Computed values

| compound | space group | theory | result | experiment |
|---|---|---|---|---|
| Re23OsAl24Si24 | Amm2 | r2SCAN | D_calc 9.93 g cm⁻³; energy above the lowest-energy combination of other phases 22 meV per atom; atomisation energy per atom 5.78 eV per atom; DOS at the Fermi level 0.11 per eV per atom | - |
| NiRh2 (110) surface | Immm | RPBE | DFT (RPBE) adsorption energy for O* 0.51 eV; energy of adsorption of CO (GGA-RPBE) -1.66 eV; DFT-RPBE adsorption energy of atomic oxygen minus that of CO 2.17 eV | - |
| AlAs | P63mc | r2SCAN+rVV10 | mean atomic volume 22.7 Å^3/atom | AlAs (F-43m): volume = 22.67 Å³/atom (diffraction) |
| RbKSi4O9 | P-1 | r2SCAN | D_calc 2.37 g cm⁻³; energy above the lowest-energy combination of other phases 22 meV per atom; atomisation energy per atom 5.87 eV per atom | - |
| CaFeGeSb2(PO4)6 | R3 | r2SCAN+U | D_calc 3.71 g cm⁻³ | - |
| ScZn2 | P6/mmm | r2SCAN | D_calc 5.69 g cm⁻³; energy above the lowest-energy combination of other phases -32 meV per atom; atomisation energy per atom 2.73 eV per atom; DOS at the Fermi level 0.55 per eV per atom | - |
| V8GaSi7As8 | P-4m2 | r2SCAN | mean atomic volume 14.3 Å^3/atom | - |
| CoSn2 | I4/mcm | r2SCAN | total magnetic moment per atom 0.00 μ_B/atom | - |